Simulation summary

## Pd2AlGe in P21/c
PET-MAD-S 1.6 (machine-learned potential) results
bulk modulus: 120 GPa

## orthorhombic Fe2CoPt3 in Cmmm
PET-OMat-S (machine-learned potential) results
bulk modulus: 173 GPa

## monoclinic Mg2SnCdTe4 in C2/m
r2SCAN meta-GGA results
bulk modulus: 49 GPa

## tetragonal Ba2Al2O5 in P4/mmm
SevenNet-0 (machine-learned potential) results
bulk modulus: 127 GPa

## RbAsCl4 in C2
SevenNet-l3i5 (machine-learned potential) results
remark: doubtful: it relaxed to a cell whose proportions differ from the given one's by over 8%
bulk modulus: 7 GPa

## monoclinic Cd5Pb3S7Te in Cm
MACE-MPA-0 (machine-learned potential) results
bulk modulus: 21 GPa

## orthorhombic GeSiC3 in Imm2
PET-OMat-S (machine-learned potential) results
bulk modulus: 185 GPa

## tetragonal BaMoO4 in I4_1/amd
r2SCAN meta-GGA results
bulk modulus: 57 GPa
experiment: BaMoO4 (scheelite, I41/a): bulk modulus 56 GPa (high-pressure synchrotron powder X-ray diffraction)

## NbPt2 in Fd-3m, on the lattice of NbNi2
r2SCAN meta-GGA results
bulk modulus: 796 GPa

## rhombohedral Sc2NbMo3 in R-3m
HSE06 hybrid DFT results
bulk modulus: 160 GPa

## monoclinic Cu2AuIn4 in C2/m
SevenNet-l3i5 (machine-learned potential) results
bulk modulus: 61 GPa

## MgZrTe2 in P63/mmc
MACE-MPA-0+D3(BJ) (machine-learned potential) results
bulk modulus: 74 GPa

## tetragonal Fe4MnRuPt4Ni2 in P4mm
PET-OMat-S (machine-learned potential) results
bulk modulus: 167 GPa

## monoclinic InScGe2O7 in C2, constrained to the YScGe2O7 lattice
r2SCAN meta-GGA results
bulk modulus: 130 GPa

## rhombohedral Ga6BP6Sb in R3m
PET-OMat-S (machine-learned potential) results
bulk modulus: 73 GPa

## tetragonal AuInGeS4 in I-4
DFT (PBEsol) results
bulk modulus: 36 GPa

## hexagonal YAgAl in P6_3/mmc
PET-OMat-S (machine-learned potential) results
bulk modulus: 71 GPa

## tetragonal Sc4RuIr in I422, at 4 GPa
PET-OMat-S (machine-learned potential) results
bulk modulus: 112 GPa

## monoclinic C8H6O2 in P2_1/c
r2SCAN+D3(BJ) results
remark: doubtful: the cell may not be fully relaxed
bulk modulus: 9 GPa

## tetragonal AgNi2AlTe4 in I-42m
r2SCAN meta-GGA results
bulk modulus: 61 GPa

## monoclinic YTaN2O in P2_1/c
DFT (PBEsol) results
bulk modulus: 210 GPa

## SiSn in P-4m2
GFN1-xTB (tight binding) results
bulk modulus: 69 GPa

## monoclinic Y3In4Al2 in C2/m
PET-OMat-S (machine-learned potential) results
bulk modulus: 63 GPa

## hexagonal Mg4Pt2GaSn in P-6m2
MACE-MPA-0 (machine-learned potential) results
bulk modulus: 83 GPa

## orthorhombic ordered Sr2Al2.5Ga0.5 in Amm2
SevenNet-0 (machine-learned potential) results
bulk modulus: 32 GPa

## rhombohedral ordered Hg0.4Zn0.6Te in R3m
PET-MAD-S 1.6 (machine-learned potential) results
bulk modulus: 43 GPa

## Ba2CoNi3P8 in P-4m2
SevenNet-l3i5 (machine-learned potential) results
bulk modulus: 93 GPa

## tetragonal MnMoRh2 in P4/mmm
SevenNet-l3i5 (machine-learned potential) results
remark: not the ground state
bulk modulus: 179 GPa

## tetragonal Pd3Bi in I4/mmm
r2SCAN meta-GGA results
bulk modulus: 139 GPa

## AgHF2 in P63/mmc
HSE06 hybrid DFT results
bulk modulus: 38 GPa

## trigonal Rb2PdNiH6 in P-3m1, constrained to the K2PdNiH6 lattice
DFT (PBEsol) results
bulk modulus: 39 GPa

## rhombohedral ZnHg3STe3 in R3m
SevenNet-0 (machine-learned potential) results
bulk modulus: 37 GPa